CaSnCl₄ [P4/nmm], at 1 gigapascals; HSE06@PBE; theoretical band gap: 3.71 eV
ordered W₀.₅Mo₀.₅O₃ [Amm2], ε_biax = +1.5% in the (001) plane; rev-vdW-DF2 (remark: doubtful: the gap is so narrow that the bands may be crossed or inverted); theoretical smallest direct gap: 0.884 eV
Pt₂NiCd [C2/m]; PET-OMat-S (machine-learned potential); volume: 15.4 Å³ per atom
MgPt₂ [Fd-3m]; DFT-PBE; density: 13.05 g/cm³; mean distance to the nearest neighbour: 2.804 Å; lattice constant a: 7.500 Å; mean distance from the Mg site to its 16 nearest neighbours: 3.144 Å
NbMoS₃Se [P3m1], ε_biax = +3.6% in the (0001) plane; DFT (LDA); density of states within about 0.2 eV of the Fermi level: 0.483 states/eV per atom
Ba3PbTa2O9 [P-3m1]; DFT (LDA); hole mass (harmonic mean over directions): 0.555 m_e
CuPt-ordered InGaAs2 [R3m], +1% biaxial strain in the (0001) plane; DFT-PBE; volume: 27.2 Å³ per atom
TiSiO4 [C2]; LAK; mean electron effective mass: 2.34 electron masses
ordered Sn₀.₅Ge₀.₅N [P2₁/c]; SevenNet-0 (machine-learned potential); formation energy: 0.07 eV per atom
ordered CuTe₀.₅Se₀.₅ [P-6m2], ε_biax = -2% in the (0001) plane; revPBE; volume: 19.9 Å³ per atom
Ta₂WCN₂ [Pm], ε_biax = +2.4% in the (010) plane; DFT-PBE; longest distance from N to its first shell of neighbours: 2.207 Å; strain normal to the (010) plane: -0.975 %
ordered BTa₀.₅Nb₀.₅O₄ [I-4m2], +2% [110] uniaxial strain; MACE-MPA-0 (machine-learned potential); energy relative to the unstrained cell: 2.357 meV/atom; uniaxial stress, positive in tension: 4.133 GPa
HgSiN₂ [P-6m2]; PBE+D3(BJ); density of states within about 0.2 eV of the Fermi level: 0.445 states/eV per atom; mean Fermi velocity: 4.134 10⁵ m/s
B2 HfRu; DFT-PBEsol; lattice constant a: 3.203 Å; density: 14.13 g/cm³; mean distance to the nearest neighbour: 2.774 Å [lab value: a = 3.225 Å (diffraction)]
ordered InP₀.₅As₀.₅ [P-4m2]; GFN1-xTB (tight binding); bulk modulus: 60 GPa
ordered Sn₀.₅Ge₀.₅Se₀.₈₇₅Te₀.₁₂₅ [Pm], +2% [100] uniaxial strain; rVV10; lattice constant a: 9.207 Å; lattice constant b: 4.119 Å; lattice constant c: 11.76 Å; density: 5.385 g/cm³; mean distance to the nearest neighbour: 2.716 Å; shortest distance from Te to its first shell of neighbours: 2.822 Å